{"compound": "NbP", "space_group": "I41md", "experiment": "bulk modulus = 207 GPa (synchrotron XRD in a diamond anvil cell)", "method": "r²SCAN+rVV10", "bulk modulus [GPa]": 199}